Computed values

Formula & Space group & Case & Functional & Calculated band gap E_g [eV] & lab value \\
\hline
CaTiO3 & Pm-3m & on the lattice of PbTiO3 & vdW-DF-cx & 1.78 & unstrained CaTiO3 (orthorhombic perovskite, Pnma): band gap = 3.5 eV \\
Al6CuAuHf4 & C2/m, No. 12 & - & DFT-PBE & 0.00 & - \\
WMoS2Se2 & P-6m2 & at 6 GPa & optB88-vdW & 0.52 & WMoS2Se2 (alloy, P63/mmc): optical gap = 1.74 eV (nanostructure, UV-Vis absorbance) \\
ordered Ba0.5Ca0.5TiO3 & P4/mmm, No. 123 & - & DFT-PBE & 1.77 & - \\